{"compound": "TlSbSe2", "space_group": "No. 166", "measured": "TlSbSe2 (Cmmm): volume = 28.21 Å³/atom (diffraction)", "method": "GGA-PBEsol", "mean atomic volume [Å3/atom]": 27.5}